First-principles data

Compound, Symmetry, System, Theory, Remark, Result, experimental value
TiCo2NiSi2, P21/m, "(010) surface, 5.4 Å film", DFT-r2SCAN, -, density of states N(E) averaged over approximately E_F ± 0.2 eV 0.830 states/eV per atom, -
Hf4Ti4Al15Ga, Imm2, close pair, DFT-r2SCAN, -, shortest Ga···Ga pair distance d_min 2.612 Å, -
Ca₅Cu₂Cd, Fmmm, -, DFT-r2SCAN, -, density of states N(E) averaged over approximately E_F ± 0.4 eV 0.654 states/eV per atom, -
Ta₂ZnBrCl₅, Cm, -, rev-vdW-DF2, -, enthalpy of formation -1.06 eV atom⁻¹, -
PtPd₅Ag₄, P4/mmm, -, DFT-PBEsol, -, K_0 171 GPa, -
MgHf₄N₅(001) surface, I4/m, 8.9-Å-thick slab, HSE12s, -, calculated bandgap energy 0.00 eV, -
CeScSb(001) surface, I4/mmm, 8.1-Å-thick slab, DFT-r2SCAN, doubtful: it includes the strain energy of another functional's geometry, surface energy σ 0.65 J/m^2, -
AgFeRh₄AlGa, I4̄m2, -, MS1, -, density of states N(E) averaged over approximately E_F ± 0.4 eV 0.491 states/eV per atom; spin polarization ratio near the Fermi energy -8.04 %; largest atomic spin magnetic moment 3.331 Bohr magnetons, -
Y₂Ni₂Sn, -, "(010)-oriented film, ~11 Å thick, outermost Ni replaced by Pt", DFT-HSE06, -, density of states N(E) averaged over approximately E_F ± 0.2 eV 0.447 states/eV per atom, -
Ba2NiPd3P8, P-4m2, -, DFT-HSE06, -, mean atomic volume 19.2 Å³/atom, -
PdSbF6, Fm-3m, "(001) surface, 12.5 Å film", r2SCAN+SOC, -, surface energy σ 0.11 J/m^2, -
Ag₂PbGeS₄, Ama2, "neutral Ag on the Ge site, cell size N_atoms = 32", DFT (LDA), -, calculated max. energy gap near E_F 0.798 eV; calculated energy gap between occupied and unoccupied states 0.000 eV, undoped Ag2PbGeS4 (Ama2): band gap 1.82 eV (absorption onset)